Simulation summary

Q: What does DFT-r2SCAN give for Y4Ge2N (I4/mmm)?
A: The formation energy is -1.15 eV/atom.

Q: What does DFT-r2SCAN give for RbAlTe2 (I4/mcm)?
A: The formation energy is -0.97 eV/atom.

Q: What does r2SCAN+U give for FeWO4 (Cmmm)?
A: The shear modulus is 107 GPa and the Young's modulus is 278 GPa.

Task: estimate the r2SCAN+D4 result for LiSbS2(0001) surface (R-3).
Answer: surface energy 0.33 J/m2

Task: estimate the DFT-HSE06 result for LaIn3S6 (P2_1/m).
Answer: theoretical band gap 1.97 eV

Q: What does DFT-r2SCAN give for Ba2Ca3Si2N6 (C2/m)?
A: The bulk modulus is 86 GPa.

Task: estimate the DFT-r2SCAN result for CsBaRu4As4 (P4/mmm).
Answer: net magnetic moment 0.00 μB/atom

Q: What does DFT-PBEsol give for Mg2CdF6 (P4_2/mnm)?
A: The shear modulus is 36 GPa and the Young's modulus is 96 GPa.

Q: What does DFT-r2SCAN give for ordered Sr0.2Ca0.8O (I4/m)?
A: The shear modulus is 75 GPa and the Young's modulus is 185 GPa.

Q: What does DFT-r2SCAN give for CsCo3PtO8 (P6_3/mmc)?
A: The formation energy is -1.19 eV/atom.

Task: estimate the r2SCAN+rVV10 result for Mg2PdTe2 (I-42d).
Answer: volume 23.4 Å³/atom

Experiment gives Ca3(PO4)2 (R-3m) a bulk modulus of 100.2 GPa (powder, 300 K, synchrotron XRD in diamond-anvil cell to 40 GPa).
Q: What does DFT-r2SCAN give for tricalcium phosphate (R-3)?
A: The bulk modulus is 112 GPa.

Q: What does DFT-HSE06 give for Mg2Sc2Ti2O9 (P-3c1)?
A: The volume is 10.8 Å³/atom.

Task: estimate the r2SCANh result for CuMg24Cd7O31F (Cm).
Answer: theoretical band gap with spin-orbit coupling 2.02 eV, density 3.97 g/cm³ and energy above competing phases 129 meV/atom

Q: What does DFT-HSE06 give for AgCd2InS4 (Cmmm)?
A: The theoretical band gap is 0.78 eV.

Q: What does DFT-HSE06 give for Be2SeS (P3m1)?
A: The formation energy is -1.04 eV/atom.